First-principles data

| Crystal | Symmetry | System | Functional | Remark | Result | measured |
|---|---|---|---|---|---|---|
| Mo1 Nb4 | I4/m | - | DFT-HSE06 | - | calculated band gap E_g 0.0 eV | - |
| Cd1 Mg3 Pd6 Si2 | R3m | - | optB88-vdW | doubtful: it includes the strain energy of another functional's geometry | Mg2Pd3Si–Cd2Pd3Si mixing energy (R-3m endmembers as reference) -5.992 meV/atom | - |
| Ag2 Al1 B1 O4 | I-4 | - | DFT (LDA) | doubtful: it includes the strain energy of another functional's geometry | enthalpy of formation -2.0 eV per atom | - |
| HfSn2PtS8 | C2/m | - | PET-OMAD-S (machine-learned potential) | - | lowest optical phonon frequency at Γ (imaginary shown as negative) -42.78 cm-1 | - |
| Cl1 H1 K2 O1 | P21/m | ε_[001] = -1%, uniaxial | DFT-r2SCAN | - | distance from Cl to its farthest first-shell neighbor 3.651 Å; mean strain normal to the load axis 0.272 % | - |
| Hf1 Mg2 O1 S3 | Cm | - | DFT-HSE06 | - | calculated band gap E_g 3.4 eV | - |
| rock-salt CdS | Fm-3m | +2% biaxial strain in the (111) plane | DFT-HSE06 | - | calculated E_g^dir 2.406 eV | unstrained CdS (greenockite, P63mc): band gap = 2.4 eV |
| Bi1 Br1 Ca2 | R-3m | ε_[0001] = +1%, uniaxial | DFT-r2SCAN | - | energy difference ΔE with respect to the unstrained lattice 0.293 meV/atom; uniaxial stress σ (positive in tension) 0.287 GPa | - |
| Ni1 O6 Zn5 | C2/m | [100]–[010] shear strain: +1.5% | r2SCAN+rVV10 | - | magnetization M 0.2 μ_B/atom | - |
| Pt2 S2 Si1 Sn1 | P21 | - | DFT-PBEsol | - | longitudinal wave velocity of the polycrystalline aggregate 5.054 km s⁻¹; polycrystalline shear wave velocity 2.767 km s⁻¹; Θ_D (elastic) 353.5 K | - |
| ZrRuRhGa | F-43m | +1.12% shear strain between [110] and [001] | SevenNet-l3i5 (machine-learned potential) | without LO-TO splitting | highest optical phonon frequency at Γ 179 cm-1 | - |
| Al1 C1 In1 Zr2 | P4/mmm | - | rMS-RPBEl | - | enthalpy of formation -0.4 eV per atom | - |
| Au1 La1 Sb2 Zn1 | P3m1 | - | PET-OMat-S (machine-learned potential) | without LO-TO splitting | highest optical phonon frequency at Γ 167 cm-1 | - |
| C1 Hf2 N2 Nb2 | Imm2 | - | DFT-PBEsol | - | density of electronic states g(E) within roughly 0.2 eV on either side of the Fermi level 0.389 states/eV per atom; arithmetic mean of the Voigt and Reuss shear moduli 144.0 GPa; Young's modulus E in the Hill approximation 363.1 GPa; ν_H 0.261; longitudinal wave velocity of the polycrystalline aggregate 6.373 km s⁻¹; polycrystalline shear wave velocity 3.624 km s⁻¹ | - |
| antiperovskite Sr3PbO | Pm-3m | -2% biaxial strain in the (110) plane | AM05 | - | cell volume per atom 26 Å³ per atom | unstrained Sr3PbO (Pm-3m): volume = 27.32 Å³/atom (diffraction) |
| Hf1 Ni2 Si2 | I4/mmm | - | optB86b-vdW | - | cell volume per atom 13 Å³ per atom | - |